DFT results

nickel gallium germanide Ni4Ga3Ge (#123)
functional: DFT-PBEsol
volume: 12 Å³/atom

silver yttrium sulfide AgYS2 (#141)
functional: DFT (r2SCAN)
volume: 22 Å³/atom

TiPtSSe3 (Pm), +0.75% biaxial strain in the (100) plane
functional: rVV10
volume: 22 Å³/atom

PbCsCO3F (#187)
functional: DFT (r2SCAN)
volume: 18 Å³/atom
measured: volume 18.35 Å³/atom (293 K, diffraction)

CdCu2SiSe2Te2 (#5)
functional: hybrid DFT (HSE06)
volume: 25 Å³/atom

chalcopyrite ZnSnAs2 (I-42d), +0.5% biaxial strain in the (001) plane
functional: DFT (LDA)
volume: 24 Å³/atom
measured: unstrained ZnSnAs2 (I-42d): volume 25.04 Å³/atom (diffraction)

intermetallic SrCaPtAu (#216)
functional: HISS+SOC
volume: 25 Å³/atom

calcium palladium ruthenium silicide CaPdRuSi2 (#22)
functional: DFT (r2SCAN)
volume: 17 Å³/atom

Y2Ni2Ga (Immm), -0.75% biaxial strain in the (001) plane
functional: hybrid DFT (HSE06)
volume: 18 Å³/atom

intermetallic Mg5Ni (#123)
functional: DFT (r2SCAN)
volume: 19 Å³/atom

4H-zinc monosulfide (#186)
functional: vdW-DF
volume: 21 Å³/atom
measured: volume 19.81 Å³/atom (4-layer polytype, diffraction)

intermetallic Ti3Pt4 (#139), uniaxial [100] strain of -1.6%
functional: BEEF-vdW
volume: 16 Å³/atom

cesium rubidium gold selenide CsRbAu2Se2 (#38)
functional: optB88-vdW
volume: 34 Å³/atom

Cd2SrGeSi (#42)
functional: hybrid DFT (HSE06)
volume: 23 Å³/atom

lead tungsten fluoride PbWF6 (#225)
functional: DFT-PBEsol
volume: 21 Å³/atom

BaSr2S3 (P-3m1)
functional: DFT-PBEsol
volume: 28 Å³/atom

ordered Ge0.5Sn0.5 (#51)
functional: PET-OMAD-S (machine-learned potential)
volume: 29 Å³/atom

Mg2OS (#59)
functional: hybrid DFT (HSE06)
volume: 14 Å³/atom

orthorhombic SnTi3
functional: vdW-DF2
volume: 19 Å³/atom

intermetallic Li3Zn (#225)
functional: DFT (r2SCAN)
volume: 16 Å³/atom

TiNbZn2 (P4/mmm)
functional: HSE12
volume: 16 Å³/atom

Rh3AgGa2 (P2/m)
functional: DFT (r2SCAN)
volume: 14 Å³/atom

Sr2AuSb (Fm-3m)
functional: PET-OMAD-S (machine-learned potential)
volume: 29 Å³/atom

zirconium tantalum niobium nitride ZrTaNb2N4 (#99)
functional: DFT (r2SCAN)
volume: 11 Å³/atom